Computed values

1. TaPd3 (space group Pm-3m): PBEsol V/N 15 Å³/atom [measured: TaPd3 (I4/mmm): volume 15.01 Å³/atom (diffraction)]
2. tetragonal V2MnNi (space group P4/mmm): SevenNet-l3i5 (machine-learned potential) V/N 12 Å³/atom
3. half-Heusler MgAuSn (space group F-43m): PBE V/N 23 Å³/atom [measured: volume 21.95 Å³/atom (diffraction)]
4. tetragonal Bi2Pd, (001) in-plane biaxial strain of +1.2%: PBE+D3(BJ) V/N 24 Å³/atom [measured: unstrained Bi2Pd (I4/mmm): volume 24.46 Å³/atom (diffraction)]
5. trigonal HfMoCN (space group P3m1), (0001) in-plane biaxial strain of -1.2%: r2SCAN V/N 11 Å³/atom
6. NaCl-type rubidium bromide, (110) in-plane biaxial strain of +1.5%: MACE-MPA-0+D3(BJ) (machine-learned potential) V/N 41 Å³/atom [measured: unstrained RbBr (Fm-3m): volume 40.65 Å³/atom (diffraction)]
7. trigonal Na2AgI3 (space group P-3m1): PBEsol V/N 31 Å³/atom
8. Sr2TiNbO6 (space group P4/mmm), +2.4% uniaxial strain along [110]: PBEsol V/N 13 Å³/atom